{"compound": "monoclinic TlTcBr6", "space_group": "#12", "method": "r2SCAN+rVV10", "exfoliation energy per unit area [meV/Å²]": 15.1, "E_exfoliation [meV/atom]": 82, "monolayer IP [eV]": 6.35, "electron affinity (EA) of a single layer [eV]": 5.85}
{"compound": "W2C", "space_group": "Pnnm", "system": "(101) surface, ending in W over C", "method": "r2SCAN", "surface formation energy [J m⁻²]": 2.5}
{"compound": "Y2MoO3(SeO3)3", "space_group": "P-1", "system": "Zr on Y's site, site 2i at 0.2 0.18 0.17", "method": "r2SCAN with HSE06 band edges", "remark": "further charges may be stable", "zero-phonon line energy E_ZPL for capture of a hole by the defect with charge 0 [eV]": 3.21, "lattice relaxation energy for hole capture by the 0 charge state [eV]": 0.87, "average phonon energy for hole capture in charge state 0 [meV]": 77, "lower bound on the Huang–Rhys factor S for hole capture in charge state 0": 11.3, "crossing-point barrier for nonradiative multiphonon hole capture by the center in charge state 0 [eV]": 1.57, "PL peak position for radiative hole capture by the 0 charge state [eV]": 2.34}
{"compound": "TiPtGa", "space_group": "P63/mmc", "system": "neutral Pt vacancy, Pt-rich", "method": "r2SCAN", "E_f (unrelaxed) [eV]": 2.90, "change in total magnetic moment [μ_B]": 0.1}
{"compound": "tetragonal HfZr3O8", "space_group": "#121", "system": "point defect V_O^{×}, 8i site at (0.25, 0.25, 0.85), O-rich conditions", "method": "r2SCAN", "E_f (unrelaxed) [eV]": 6.44, "change in total magnetic moment [μ_B]": 0.0}
{"compound": "diamond cubic Si", "space_group": "Fd-3m", "system": "Au on Si's site next to interstitial Cr", "method": "HSE06", "magnetic moment (q = +1) [μ_B]": 2, "magnetic moment (q = 0) [μ_B]": 3, "magnetic moment (q = -1) [μ_B]": 4}
{"compound": "C32H28F6N8O4Zn", "space_group": "P-1", "system": "H vacancy", "method": "HSE06", "remark": "further charges may be stable", "charge-state transition level (1-/0) referenced to the VBM [eV]": 3.71, "charge-state transition level (1-/0) under the CBM [eV]": 1.56}
{"compound": "monoclinic Hf2CuGe", "space_group": "#11", "system": "single Cu ↔ Ge site swap, charge: 0", "method": "r2SCAN", "antisite pair formation energy (nearby sites) [eV]": 0.39}
{"compound": "β-selenious anhydride (110)", "space_group": "#26", "system": "O termination above SeO", "method": "r2SCAN+rVV10", "surface formation energy [J m⁻²]": 0.3}
{"compound": "tetragonal Mg2TiRh5B2 (110)", "space_group": "#127", "system": "a half-occupied layer of Ti termination above MgRh2", "method": "r2SCAN", "isotropic surface stress f (tensile positive) [N/m]": 2.6}
{"compound": "cubic Mn2CoAl (100)", "space_group": "#216", "system": "MnAl termination above MnCo and, on the other side, MnCo termination above MnAl", "method": "r2SCAN", "γ_avg [J m⁻²]": 2.22, "average isotropic surface stress (positive = tensile) [N/m]": 2.6}
{"compound": "monoclinic Sr3NiInO6 (010)", "space_group": "#15", "system": "2 Sr termination above 2 O", "method": "r2SCAN+U", "theoretical surface band gap [eV]": 0.83}
{"compound": "tetragonal MgCdSi2As4", "space_group": "#82", "system": "point defect Si_Mg", "method": "r2SCAN with HSE06 band edges", "unpaired-electron count n_unp at a net charge of +2": 0.00, "unpaired-electron count n_unp at a net charge of +1": 1, "unpaired-electron count n_unp at a net charge of 0": 0.00}
{"compound": "cotunnite-type plumbous bromide (001)", "system": "Br termination above Pb, from the bulk band edges", "method": "r2SCAN+rVV10", "valence band maximum below the vacuum level [eV]": 6.7}
{"compound": "rhombohedral K4BeP2", "space_group": "#166", "system": "point defect C_P, optimal growth conditions for forming the defect", "method": "r2SCAN+rVV10 with HSE06 band edges", "energy of defect formation with the Fermi level at the gap centre [eV]": 3.15}
{"compound": "triclinic lanthanum pyrosilicate", "space_group": "#1", "system": "point defect Al_Si, at (0.58, 0.44, 0.36) on Wyckoff site 1a, growth optimized to form this defect", "method": "r2SCAN with HSE06 band edges", "defect formation energy ΔHD,q (q = +2, EF = EV) [eV]": 0.47, "defect formation energy ΔHD,q (q = 0, EF = EV) [eV]": 1.50, "defect formation energy ΔHD,q (q = -1, EF = EV) [eV]": 2.82}
{"compound": "alpha-Ga4GeO8", "space_group": "#12", "method": "r2SCAN", "volume [Å3/atom]": 11, "expt.": "volume 10.84 Å³/atom (diffraction)"}
{"compound": "monoclinic hafnium(IV) oxide", "space_group": "#14", "system": "In_Hf–H_i complex", "method": "HSE06", "charge-state transition level (0/1+) referenced to the VBM [eV]": 0.39, "charge-state transition level (0/1+) under the CBM [eV]": 5.30, "charge-state transition level (2-/0) referenced to the VBM [eV]": 4.36, "charge-state transition level (2-/0) under the CBM [eV]": 1.33}
{"compound": "rhombohedral HfTi2C2", "space_group": "#166", "method": "r2SCAN", "ΔHf [eV per atom]": -0.8}
{"compound": "Ba5Se4S", "space_group": "Immm", "system": "(010) surface, ending in Ba5Se4S over Ba5Se4S", "method": "r2SCAN+rVV10", "occupied surface-state energy referenced to the valence band top [eV]": 0.17, "isotropic surface stress f (tensile positive) [N/m]": 0.7}
{"compound": "zincblende cadmium(II) telluride", "space_group": "#216", "system": "point defect N_Te, optimal growth conditions for forming the defect", "method": "r2SCAN+rVV10 with HSE06 band edges", "energy of defect formation with the Fermi level at the gap centre [eV]": 2.82}
{"compound": "cubic strontium hafnium oxide (110)", "space_group": "#221", "system": "a half-occupied layer of O termination above SrHfO, from the bulk band edges", "method": "HSE06", "EA [eV]": 1.6}
{"compound": "zircon-type NbBO4 (101)", "system": "BO termination above O, from the bulk band edges", "method": "r2SCAN", "EA [eV]": 4.2}
{"compound": "trigonal MgCdSe2", "space_group": "#156", "system": "point defect Se_Cd", "method": "r2SCAN+rVV10 with HSE06 band edges", "remark": "further charges may be stable", "emission bandwidth at room temperature for electron capture by a center of charge +1 [eV]": 0.43}
{"compound": "Ge3As2Se6", "space_group": "R-3m", "system": "(0001) surface, ending in Se over As, from the bulk band edges", "method": "HSE06", "EA [eV]": 4.3}
{"compound": "β-KBiSe2 (10-11)", "system": "a half-occupied layer of Bi termination above Se, from the bulk band edges", "method": "HSE06", "EA [eV]": 3.1}
{"compound": "orthorhombic barium metatitanate (010)", "space_group": "#20", "system": "2 O termination above Ba2Ti2O2, from the bulk band edges", "method": "HSE06", "EA [eV]": 2.0, "expt.": "BaTiO3 (phase not stated): electron affinity 3.82 eV (conduction band minimum relative to vacuum)"}
{"compound": "cubic lead(II) titanate (211)", "system": "a half-occupied layer of O termination above PbTiO", "method": "r2SCAN", "out-of-plane displacement of outer oxygen atoms (positive away from the slab centre) [Å]": 0.43}
{"compound": "rhombohedral Ca2P2S6", "space_group": "#148", "method": "HSE06", "theoretical monolayer band gap [eV]": 3.95}
{"compound": "BaSc2Si3O10", "space_group": "P21/m", "system": "self-trapped electron", "method": "r2SCAN", "trapping energy [eV]": 0.98, "depth of the level below the bottom of the conduction band [eV]": 2.15, "distortion energy E_dist [eV]": 1.17, "activation energy for hopping [eV]": 0.28}
{"compound": "tetragonal Er2Mg2Ru (001)", "space_group": "#139", "system": "Mg termination above Er", "method": "r2SCAN", "work function [eV]": 3.2}
{"compound": "monoclinic InAl7N8", "space_group": "#8", "method": "r2SCAN with HSE06 band edges", "Fermi-level limit for hole doping measured upward from the top of the valence band [eV]": 0.13, "n-type Fermi-level limit below the conduction band edge [eV]": 0.14}